Calculated properties

C<sub>3</sub>N<sub>6</sub>Ti<sub>2</sub> (R-3c) | r2SCAN (remark: the magnetic order is undecided) | total magnetic moment per atom 0.2 Bohr magnetons per atom
O<sub>4</sub>VY (I4<sub>1</sub>/amd) | r2SCAN | atomic volume 13 Å^3/atom [measured: volume 13.28 Å³/atom (diffraction)]
YMnO4 (I41/amd) | r2SCAN | K<sub>0</sub> 136 GPa
BaSe<sub>6</sub>SnY<sub>2</sub> (Pnnm) | r2SCAN | atomic volume 29 Å^3/atom
Au<sub>2</sub>O<sub>5</sub>Ru (Imma) | r2SCAN | formation energy -0.5 eV atom⁻¹
Al<sub>2</sub>Co (Fddd) | r2SCAN | K<sub>0</sub> 133 GPa
CaNb<sub>4</sub>Pd<sub>2</sub> (P6<sub>3</sub>/mmc) | r2SCAN | ρ 7.56 g/cc | signed distance to the hull of all other phases (positive above) 205 meV atom⁻¹ | cohesive energy per atom 5.25 eV atom⁻¹ | DOS at E<sub>F</sub> 0.98 per eV per atom
GeMo<sub>9</sub> (P4<sub>2</sub>/mmc) | r2SCAN | calculated band-gap energy 0.0 eV
NiSi<sub>2</sub>V (Pnma) | r2SCAN | maximum magnetic moment on an individual atom 1.19 μB | μ_0M_s 0.00 T | absolute spin polarisation at the Fermi level 0.00 % | min(E<sub>non</sub>-FM) − E<sub>FM</sub> -28 meV per magnetic atom
CoLa<sub>10</sub>NiSb<sub>11</sub>Th (P1) | r2SCAN | atomic volume 32 Å^3/atom
CuIn<sub>3</sub>Si<sub>2</sub> (P-1) | r2SCAN | atomic volume 22 Å^3/atom
H<sub>5</sub>IrO<sub>4</sub>Th<sub>3</sub> (P4/mmm), NM calculation | r²SCAN+rVV10 | ρ 10.88 g/cc | cohesive energy per atom 6.03 eV atom⁻¹ | DOS at E<sub>F</sub> 0.059 per eV per atom
Be<sub>2</sub>Fe (Fd-3m) | r²SCAN, harmonic | r2SCAN-calculated lowest optical vibrational frequency at Γ (minus sign for imaginary modes) 248 1/cm | maximum Γ-point phonon frequency ω<sub>max</sub> (r²SCAN, no non-analytic term correction) 915 1/cm | lowest wavenumber of the cell-doubling phonons calculated with r2SCAN (negative if imaginary) 194 1/cm | largest imaginary phonon frequency (r2SCAN, given as negative, 0 if none) 0 1/cm | max. phonon freq. (r2SCAN) 915 1/cm | ⟨ω<sub>ph</sub>⟩ (r2SCAN) 443 1/cm
Mo<sub>2</sub>N<sub>3</sub>Sc(10-12) surface (P6<sub>3</sub>/mmc) | r2SCAN | surface energy 1.4 J m⁻²
Li2Al3AsS4 (I-4m2), (001) surface | r2SCAN (remark: may be polar) | surface energy 1.3 J m⁻²
InOsRe<sub>2</sub>Ta<sub>2</sub> (P-3m1) | r2SCAN | atomic volume 16 Å^3/atom
As<sub>2</sub>BiGeIn<sub>3</sub>Sn (R3m) | r2SCAN | total magnetic moment per atom 0.0 Bohr magnetons per atom
VW (Pm-3m) | r2SCAN | formation energy -0.1 eV atom⁻¹
Cr<sub>5</sub>Po<sub>2</sub>Te<sub>6</sub> (P-3m1) | r²SCAN with spin-orbit coupling in second variation | orbital magnetic moment of the most magnetic atom (r2SCAN) -0.011 μB
BiMnNi<sub>2</sub> (Pmmn) | r²SCAN+rVV10 | maximum magnetic moment on an individual atom 3.52 μB | μ_0M_s 0.00 T | absolute spin polarisation at the Fermi level 0.00 % | min(E<sub>non</sub>-FM) − E<sub>FM</sub> -96 meV per magnetic atom
CFe<sub>2</sub>GeTh (P6<sub>3</sub>/mmc) | r2SCAN | K<sub>0</sub> 119 GPa
Cu<sub>2</sub>O<sub>4</sub>Pb (I4<sub>1</sub>/a) | r2SCAN | formation energy -0.8 eV atom⁻¹
Ba<sub>2</sub>S<sub>5</sub>Se<sub>3</sub>Ta<sub>4</sub> (Pm) | HSE06 with spin-orbit coupling | calculated band-gap energy 0.9 eV
In2GeTe (I-42d), (001) surface | r²SCAN+rVV10 | surface energy 0.7 J m⁻²